We ran r2SCAN+rVV10 on an aluminum dopant on a zinc site (site 1 of 3) in Zn3Cd4BeTe8 (Pm) (1/6 substitution) and found that its calculated largest eigenvalue gap in the neighborhood of the Fermi level is 1.424 eV and its calculated energy separation between the highest filled and lowest empty states is 0.000 eV.

In experiments on GeBi2Te4 (R-3m), the band gap is 0.2 eV. When GeBi2Te4 (R3m) is calculated with rev-vdW-DF2, the calculated largest eigenvalue gap in the neighborhood of the Fermi level is 0.352 eV and the calculated energy separation between the highest filled and lowest empty states is 0.352 eV.

As measured, undoped PbTe (cubic, Fm-3m) has a band gap of 0.31 eV (298 K). When a neutral lead vacancy in rocksalt PbTe (Fm-3m) (calculated in a cell of 32 atoms) is calculated with PBEsol, the calculated largest eigenvalue gap in the neighborhood of the Fermi level is 0.554 eV and the calculated energy separation between the highest filled and lowest empty states is 0.000 eV.

We ran HSE06@PBE on ordered GaTe0.25Se0.25S0.5 (P3m1) and found that its calculated largest eigenvalue gap in the neighborhood of the Fermi level is 1.078 eV and its calculated energy separation between the highest filled and lowest empty states is 1.078 eV.

When Mn2O3 (Ia-3) is measured, the band gap is 1.4 eV (film, optical absorptance). We ran PBEsol+U on a neutral manganese vacancy (site 1 of 2) in bixbyite Mn2O3 (Ia-3) (calculated in a cell of 40 atoms) and found that its calculated largest eigenvalue gap in the neighborhood of the Fermi level is 0.317 eV and its calculated energy separation between the highest filled and lowest empty states is 0.317 eV.

We ran HSE06 on defect chalcopyrite Al2CdTe4 (I-4) and found that its calculated largest eigenvalue gap in the neighborhood of the Fermi level is 2.418 eV and its calculated energy separation between the highest filled and lowest empty states is 2.418 eV.

As measured, Mg0.5Zn0.5O (alloy, P63mc) has a band gap of 4.5 eV (film). When ordered Mg0.5Zn0.5O (P3m1) is calculated with HSE06@PBE, the calculated largest eigenvalue gap in the neighborhood of the Fermi level is 3.435 eV and the calculated energy separation between the highest filled and lowest empty states is 3.435 eV.

When a selenium dopant on a sulfur site in MnS (R-3m) (1/14 substitution) is calculated with HSE06, the calculated largest eigenvalue gap in the neighborhood of the Fermi level is 2.559 eV, the calculated energy separation between the highest filled and lowest empty states is 2.559 eV, the net spin magnetic moment per cell is 0.000 μB and the largest local magnetic moment (spin contribution) is 4.387 μB.

When an indium dopant on a titanium site in TiSi2O6 (C222) (1/4 substitution) is calculated with PBEsol, the calculated largest eigenvalue gap in the neighborhood of the Fermi level is 3.746 eV and the calculated energy separation between the highest filled and lowest empty states is 0.000 eV.

We ran HSE06@PBE on Ga7Te10 (R32) (remark: doubtful: the step to a band edge, which was taken from another method's bands, may not hold here) and found that its calculated largest eigenvalue gap in the neighborhood of the Fermi level is 1.597 eV and its calculated energy separation between the highest filled and lowest empty states is 1.597 eV.

When GeBi4Te7 (P-3m1) is measured, the band gap is 0.21 eV (powder, temperature dependence of resistivity in the intrinsic region). We ran PBEsol0 on GeBi4Te7 (P-3m1) and found that its calculated largest eigenvalue gap in the neighborhood of the Fermi level is 1.496 eV and its calculated energy separation between the highest filled and lowest empty states is 1.496 eV.

We ran PBEsol0 on an aluminum dopant on a zinc site (site 2 of 2) in Zn2Cd3MgS6 (P3m1) (1/6 substitution) and found that its calculated largest eigenvalue gap in the neighborhood of the Fermi level is 1.950 eV and its calculated energy separation between the highest filled and lowest empty states is 0.000 eV.